Calculated properties

rVV10 gives C14H16N2O6 (P-1) a volume per atom of 9 Å³ per atom. Measurements on C14H16N2O6 (P-1) find a volume of 9.51 Å³/atom (298 K, diffraction). rVV10 gives HfPt2Se3Te3 (P3m1, No. 156) a volume per atom of 26 Å³ per atom. DFT-PBEsol gives Na4CuBr5 (R3m, No. 160) a volume per atom of 31 Å³ per atom. DFT-PBEsol predicts that MgHg2Zn3Te6 (Pmm2, No. 25) (at 4 gigapascals) has a volume per atom of 29 Å³ per atom. DFT-PBEsol gives YAgCuPb (F-43m, No. 216) a volume per atom of 20 Å³ per atom. DFT-PBEsol predicts that MgNi4Ga3 (R-3m, No. 166) (at 8 gigapascals) has a volume per atom of 12 Å³ per atom. EAM (force field) predicts that TaCo4Au (F-43m) has a volume per atom of 13 Å³ per atom. DFT-PBEsol predicts that WP (P63/mmc) has a volume per atom of 17 Å³ per atom. When WP (Pnma) is measured, the volume is 14.39 Å³/atom (diffraction). DFT-PBEsol predicts that AuAgPd2In2 (P3m1) (+1% biaxial strain in the (0001) plane) has a volume per atom of 17 Å³ per atom. MACE-MPA-0 (machine-learned potential) predicts that Cu4SnO5 (I4/m, No. 87) has a volume per atom of 11 Å³ per atom. rev-vdW-DF2 predicts that PdGaF6 (C2/m, No. 12) has a volume per atom of 13 Å³ per atom. HSE12 gives TiAu4 (I4/m, No. 87) (+1.5% axial strain in the [110] direction) a volume per atom of 17 Å³ per atom.